KSnH (space group P2<sub>1</sub>/m) by PBEsol+SOC -> cell volume per atom 27 Å³/atom
H (space group Pa-3) by HSE06+D3 (remark: doubtful: two programs disagree under rVV10) -> cell volume per atom 11 Å³/atom
SnGeSi<sub>4</sub> (space group P3m1), +0.8% uniaxial strain along [0001] by HSE06 -> cell volume per atom 23 Å³/atom
Nb<sub>2</sub>RuNiSn<sub>2</sub> (space group I-42d) by PBEsol -> cell volume per atom 18 Å³/atom
Sn<sub>2</sub>GeS<sub>3</sub> (space group Cm) by LDA -> cell volume per atom 22 Å³/atom
Ti<sub>3</sub>S<sub>5</sub>Se (space group R3) by optB88-vdW -> cell volume per atom 20 Å³/atom
ScPtCd (space group I4mm) by PBEsol -> cell volume per atom 18 Å³/atom
MgO by PBEsol+D3(BJ) -> cell volume per atom 9 Å³/atom; vs experiment: volume 9.34 Å³/atom (296 K, diffraction)
Li<sub>2</sub>GeSTe<sub>2</sub> (space group P3m1) by r2SCAN -> cell volume per atom 22 Å³/atom
WPt<sub>3</sub> (space group Pmmm) by HSE06 -> cell volume per atom 15 Å³/atom
MgIr<sub>3</sub> (space group Imm2), -1.5% biaxial strain in the (001) plane by HSE06 -> cell volume per atom 14 Å³/atom
Ti2InN (space group R-3m) by r²SCAN-L -> cell volume per atom 14 Å³/atom